## MgV₂O₄ (Imma)
SevenNet-l3i5 (machine-learned potential) results
volume: 11 Å³/atom
experimental value: MgV2O4 (Fd-3m): volume = 10.66 Å³/atom (diffraction)

## Sr₃NbTi₂O₉ (P4/mmm)
PBE results
volume: 13 Å³/atom

## LiRuCd₂ (Fm-3m)
PET-OMat-S (machine-learned potential) results
volume: 17 Å³/atom

## CuAu-ordered In₀.₅Ga₀.₅Sb (P-4m2), +2% uniaxial strain along [110]
PBEsol results
volume: 32 Å³/atom

## BaSrNiWO6 (F-43m), +0.8% uniaxial strain along [001]
PBEsol results
volume: 13 Å³/atom

## ZrMoS₄ (P2/m), at 2 GPa
GFN1-xTB (tight binding) results
remark: doubtful: it relaxed to a cell whose proportions differ from the given one's by over 8%
volume: 19 Å³/atom

## theta-TaN (P-6m2)
LAK results
volume: 11 Å³/atom
experimental value: volume = 10.78 Å³/atom (diffraction)

## ordered PtSSe₀.₅Te₀.₅ (P3m1)
rVV10 results
volume: 22 Å³/atom